Calculated properties

## MoPO₅ (space group P4/n)
DFT-PBE results
calculated widest gap near the Fermi level: 2.111 eV
calculated gap between filled and empty levels: 0.647 eV

## zinc-blende gallium(III) nitride
HSE06@PBE results
calculated widest gap near the Fermi level: 3.032 eV
calculated gap between filled and empty levels: 3.032 eV
lab value: band gap = 3.3 eV (zincblende, 0 K)

## N-melilite La₂Si₃N₄O₃, Si-site B (next to 4 N), 16.7% B
HSEsol results
calculated widest gap near the Fermi level: 2.851 eV
calculated gap between filled and empty levels: 0.453 eV
net spin moment of the cell: 0.999 μB
largest spin moment on one atom: 0.172 μB

## ordered In₀.₅GaAl₀.₅O₃ (space group Cm), neutral In-on-Ga antisite defect (4-fold site), 30-atom cell
PBE+D3 results
calculated widest gap near the Fermi level: 2.011 eV
calculated gap between filled and empty levels: 2.011 eV

## Li2BiAsO6 (space group R3)
HSE06@PBE results
remark: doubtful
calculated widest gap near the Fermi level: 2.981 eV

## ordered PbS₀.₅Se₀.₅ (space group Pmmm), neutral Se-on-S antisite defect, under +0.75% of biaxial strain in the (100) plane ({110} on the underlying cubic axes), 32-atom cell
B3LYP results
calculated widest gap near the Fermi level: 1.052 eV
calculated gap between filled and empty levels: 1.052 eV
lab value: undoped PbS0.5Se0.5 (alloy, Fm-3m): band gap = 0.33 eV (300 K)

## ordered In₀.₈Ga₀.₂P₀.₆As₀.₄ (space group Cm), neutral P-on-As antisite defect (site 2 of 2), 30-atom cell
hybrid DFT (HSE06) results
calculated widest gap near the Fermi level: 0.994 eV
calculated gap between filled and empty levels: 0.994 eV

## Si (elemental silicon) (space group I4₁/amd), under +1% of biaxial strain in the (001) plane
hybrid DFT (HSE06) results
calculated widest gap near the Fermi level: 1.033 eV
calculated gap between filled and empty levels: 1.033 eV
lab value: unstrained Si (cubic, Fd-3m): band gap = 1.12 eV (298 K)

## alpha-PbO2-type silicon dioxide
mBJ results
calculated widest gap near the Fermi level: 6.646 eV
calculated gap between filled and empty levels: 6.646 eV
lab value: SiO2 (quartz, P3121): band gap = 9.0 eV (approximate)

## ordered Ga₀.₅Al₀.₅P₀.₅As₀.₅ (space group Pmm2), Ga-site In, 1 in 8
DFT (r2SCAN) results
calculated widest gap near the Fermi level: 1.549 eV
calculated gap between filled and empty levels: 1.549 eV

## Bi2Se2Te, sheet
DFT-PBEsol results
calculated widest gap near the Fermi level: 1.032 eV
calculated gap between filled and empty levels: 1.032 eV

## InGa₂Al₃N₆ (space group P1), Ga-site Mg (site 2 of 2), 1 in 4
PBE+D3(BJ) results
calculated widest gap near the Fermi level: 1.937 eV
calculated gap between filled and empty levels: 0.000 eV

## PtSe₂ (platinum(IV) selenide), neutral Se vacancy in a sheet, 36-atom cell
hybrid DFT (HSE06) results
calculated widest gap near the Fermi level: 0.997 eV
calculated gap between filled and empty levels: 0.997 eV

## normal spinel dimagnesium titanate, neutral Mg vacancy, 28-atom cell
HSEsol results
calculated widest gap near the Fermi level: 4.287 eV
calculated gap between filled and empty levels: 0.404 eV
net spin moment of the cell: 2 μB
largest spin moment on one atom: 0.400 μB

## ordered In₀.₅Al₀.₅P₀.₅As₀.₅ (space group P3m1), neutral Al-on-In antisite defect (site 3 of 3), 36-atom cell
HSE06@PBE results
calculated widest gap near the Fermi level: 1.683 eV
calculated gap between filled and empty levels: 1.683 eV

## GaAl₅As₆ (space group Pmm2)
rSCAN results
calculated widest gap near the Fermi level: 1.773 eV
calculated gap between filled and empty levels: 1.773 eV

## ordered Ge₀.₅Si₀.₅O₂ (space group Pc), neutral O vacancy (site 4 of 4), 24-atom cell
DFT-PBEsol results
calculated widest gap near the Fermi level: 4.504 eV
calculated gap between filled and empty levels: 4.504 eV

## WSeTe (space group Cm), W-site Nb (next to 1 Se and 5 Te), 1 in 8
PBE+D3(BJ) results
calculated widest gap near the Fermi level: 0.657 eV
calculated gap between filled and empty levels: 0.000 eV

## ordered Mg₀.₂₅Zn₀.₇₅O (space group P3m1), Zn-site In (site 1 of 3), 16.7% In
HSE03 results
calculated widest gap near the Fermi level: 0.422 eV
calculated gap between filled and empty levels: 0.000 eV
lab value: Mg0.25Zn0.75O (alloy, wurtzite, P63mc): band gap = 3.8 eV (film, 300 K, optical absorption)

## ordered Sn₀.₂₅Si₀.₇₅ (space group P3m1), neutral Si-on-Sn antisite defect, 36-atom cell
hybrid DFT (HSE06) results
calculated widest gap near the Fermi level: 0.812 eV
calculated gap between filled and empty levels: 0.812 eV

## ordered Hg₀.₂₅Zn₀.₇₅S₀.₅Se₀.₅ (space group Pmm2), S-site Te (next to 4 Zn), 1 in 8
mBJ results
calculated widest gap near the Fermi level: 1.830 eV
calculated gap between filled and empty levels: 1.830 eV

## thortveitite-type scandium pyrosilicate
hybrid DFT (HSE06) results
calculated widest gap near the Fermi level: 6.453 eV
calculated gap between filled and empty levels: 6.453 eV

## TiSi₃C₄ (space group Pmm2), neutral Ti vacancy, 32-atom cell
DFT-PBEsol results
calculated widest gap near the Fermi level: 0.512 eV
calculated gap between filled and empty levels: 0.000 eV

## zinc-blende cuprous chloride (space group F4̄3m), Cl-site Br, 1 in 16
DFT-PBE results
calculated widest gap near the Fermi level: 0.528 eV
calculated gap between filled and empty levels: 0.528 eV
lab value: undoped CuCl (F-43m): band gap = 3.3 eV